Compound  Symmetry  System  Functional  Remark  Result  experimental value
Pt2Mo-type VNi2  Immm  -  vdW-DF3-opt1  -  volume 11.0 Å³/atom  volume 11.57 Å³/atom (diffraction)
tetragonal ordered Rb0.5Li0.5Br  P4/nmm  -  BEEF-vdW  -  mean electron mass 0.39 m_e  -
tetragonal beryllium cadmium selenide BeCdSe2  P-4m2  -  PBEsol on HSE06 bands + SOC  -  hole mobility at 300 K (in the basal plane) 118.2 cm²/(V s); hole mobility at 300 K (along c) 86.05 cm²/(V s); hole mobility at 300 K (in the strained plane, on average) 118.2 cm²/(V s); hole mobility at 300 K (normal to the strained plane) 86.05 cm²/(V s)  -
cubic intermetallic TiHf2V  F-43m  -  MACE-MPA-0 (machine-learned potential)  without LO-TO splitting  top optical phonon 129 cm-1  -
rhombohedral magnesium zinc platinum oxide MgZnPt2O6  R3  -  HSE06  -  energy of formation -1.14 eV/atom  -
PtSe2  Fd-3m  on the lattice of PtS2  HSE06  -  calculated band gap 0.76 eV  PtSe2 (1T, P-3m1): band gap 0.62 eV (film, bilayer, scanning tunneling spectroscopy)
tetragonal cadmium sulfide CdS  P4_2/mnm  -  HSE06  -  calculated band gap 2.30 eV  CdS (P63mc): band gap 2.58 eV (at 1.3 K)
rhombohedral cesium iridium selenide CsIrSe2  R3m  -  HSE06  -  calculated smallest direct gap 2.181 eV  -
hexagonal tantalum copper germanide TaCuGe  P6_3/mmc  on the lattice of ZrCuGe  r2SCAN  -  resistivity times mean free path, ρλ (along c) 17.41 10⁻¹⁶ Ω m²  -
trigonal magnesium cadmium mercury selenide MgCd2HgSe4  P3m1  -  PBEsol  doubtful: the gap is so narrow that the bands may be inverted  mean electron mass 0.04 m_e  -
orthorhombic Al2In2NP3  Pmm2  -3% uniaxial strain along [010]  HISS  -  volume 19.3 Å³/atom  -
AgPt3Cu2Al2  Fmmm  -  r2SCAN  doubtful: the cell and its end members may not have kept one structure  energy of mixing from Pt2CuAl and Ag2CuAl in the P4/mmm structure -2.410 meV/atom  -
rhombohedral ordered Cd0.4Hg0.6Se  R3m  -  SG4  -  volume 28.7 Å³/atom  -
hexagonal cesium yttrium thallium selenide CsY2TlSe4  P-6m2  +0.5% uniaxial strain along [0001]  PBEsol  -  lowest optical phonon at the zone centre (negative if imaginary) 36.79 cm⁻¹; mean electronic relative permittivity 6.984; long-wavelength refractive index (mean over directions) 2.643; birefringence (extraordinary less ordinary index) -0.085  -
orthorhombic sodium indium phosphide Na3InP2  Ibam  -1% biaxial strain in the (001) plane  PET-OMat-S (machine-learned potential)  -  energy relative to the unstrained cell 0.693 meV/atom; mean in-plane stress, positive in tension -0.425 GPa  -
rhombohedral silver rhodium selenide AgRhSe2  R3m  -  PET-MAD-S 1.6+D3(BJ) (machine-learned potential)  -  shear modulus (Hill average) 19.12 GPa; Young's modulus (Hill average) 53.53 GPa; elastic constant C11 114.5 GPa; elastic constant C12 61.83 GPa; elastic constant C13 80.12 GPa; elastic constant C33 150.8 GPa  -